Calculated properties

| Formula | Symmetry | System | Method | Remark | Result | measured |
|---|---|---|---|---|---|---|
| AgCu2Ti | Pmm2, orthorhombic | - | HSE06 | - | density of states within about 0.2 eV of the Fermi energy 0.419 states/eV per atom | - |
| C2H6Cd | P21/c | - | HSE06+D3 | - | smallest first-neighbour distance of cadmium 2.131 Å; largest Cd–ligand distance in the first coordination shell 2.135 Å | - |
| AgTi7 | Fm-3m | - | N12 | - | average volume per atom 17 A^3/atom | - |
| Mn4PdPtNi4 | P4/m | - | HSE06 | doubtful: it relaxed to a cell whose proportions differ from the given one's by over 8% | theoretical E_gap 0.0 eV | - |
| AlAsB5N5 | P-6m2, hexagonal | at the lattice parameters of AlB5N5P | r2SCAN+rVV10 | - | mean nearest-neighbour distance 1.673 Å; average distance from the As site to its 3 nearest neighbors 1.673 Å | - |
| Ir5Ni | P4/mmm, tetragonal | - | MACE-MPA-0 (machine-learned potential) | - | ΔEf 0.0 eV atom⁻¹ | - |
| 6R-tantalum disulphide | R3m, rhombohedral | -4.5% (0001) biaxial strain | r2SCAN+D3(BJ) | - | average volume per atom 18 A^3/atom | unstrained TaS2 (Fmm2): volume 35.06 Å³/atom (diffraction) |
| Ag2Al4IrPt | P4mm, tetragonal | +3% axial strain in the [100] direction | WC | - | density of states within about 0.2 eV of the Fermi energy 0.316 states/eV per atom | - |
| S8TaV2W | P3m1, trigonal | - | LDA | doubtful: it includes the strain energy of another functional's geometry | ΔEf -1.1 eV atom⁻¹ | - |
| CaCu2Sn2 | C2/m, monoclinic | - | PBEsol | - | ΔEf -0.4 eV atom⁻¹ | - |
| SnI3 | R-3 | - | r2SCAN+D3(BJ) | - | theoretical E_gap 1.9 eV | - |
| Fe7Ru | Fm-3m | - | SevenNet-l3i5 (machine-learned potential) | - | bulk modulus K 169 GPa | - |
| Ag3GaSr4 | Pmm2, orthorhombic | at the lattice parameters of Sr4Zn3Ga | PBEsol | - | bulk modulus K 34 GPa | - |
| Li4S4Zr | I-42m, tetragonal | - | LDA | - | directional harmonic mean hole mass ⟨1/mh*⟩⁻¹ 1.407 m_e | - |
| AgCuGaInSe4 | I-4, tetragonal | +3% (100) biaxial strain | r2SCAN | - | average volume per atom 25 A^3/atom | - |
| FK2N2 | C2/m, monoclinic | - | r2SCAN+rVV10 | - | density of states within about 0.2 eV of the Fermi energy 0.440 states/eV per atom | - |
| C12H4I4Se2S4 | P-1, triclinic | at a pressure of 4 GPa | rVV10 | - | theoretical E_gap 0.0 eV | - |
| Br6HgMn | C2/m, monoclinic | - | r2SCAN+rVV10 | - | ΔEf -0.8 eV atom⁻¹ | - |
| CoCu2Al2 | I4/mmm | - | LDA | - | density of states within about 0.2 eV of the Fermi energy 0.966 states/eV per atom; spin polarisation in the vicinity of the Fermi level -59.73 %; maximum local spin moment 1.366 μB | - |
| Fe5Sn | P-3m1 | -4.5% biaxial strain in the (0001) plane | HSE06 | - | theoretical E_gap 0.0 eV | - |
| BaMgF4 | Cmcm | +2% uniaxial strain along [010] | r2SCAN | - | E_strain 0.852 meV per atom; uniaxial stress σ (positive in tension) 1.484 GPa | - |
| Br3IMgRb2 | Immm, orthorhombic | at a pressure of 4.5 GPa | HSE06 | - | average volume per atom 32 A^3/atom | - |
| BeCu2S4Si | Aem2, orthorhombic | - | PBEsol | - | average volume per atom 16 A^3/atom | - |
| AgHf4In3 | I4/mmm, tetragonal | - | r2SCAN | - | average volume per atom 21 A^3/atom | - |
| CdClI | P21/m, monoclinic | +3.6% strain along [001], no Poisson relaxation | HSE12 | - | theoretical E_gap 3.6 eV | - |
| Ge3SiSn4 | R3m, rhombohedral | -0.75% axial strain in the [0001] direction | optB88-vdW | - | density of states within about 0.2 eV of the Fermi energy 0.099 states/eV per atom | - |
| Ge3S2Se2Te2 | P3m1, trigonal | - | r2SCAN+D3(BJ) | - | density of states within about 0.2 eV of the Fermi energy 0.498 states/eV per atom | - |
| Ba2Se3SiTe | P21/m, monoclinic | - | SevenNet-l3i5+D3(BJ) (machine-learned potential) | - | lowest zone-center optical phonon frequency (negative if imaginary) 34.00 cm^-1 | - |
| Ba2Pt6Si | C2/m, monoclinic | - | PBEsol | - | lowest zone-center optical phonon frequency (negative if imaginary) 57.24 cm^-1 | - |
| Pb3Pt2Se3Te2 | R-3m, rhombohedral | - | r2SCAN | - | ΔEf -0.2 eV atom⁻¹ | - |
| Bi3InSe6 | R-3m, rhombohedral | R-3m ordered phase, 0% dissimilar pairs | r2SCAN+D3(BJ) | - | ΔEf -0.5 eV atom⁻¹ | - |
| CoFeNi6 | Cmcm, orthorhombic | - | r2SCAN | - | magnetization M 1.2 μB/atom | - |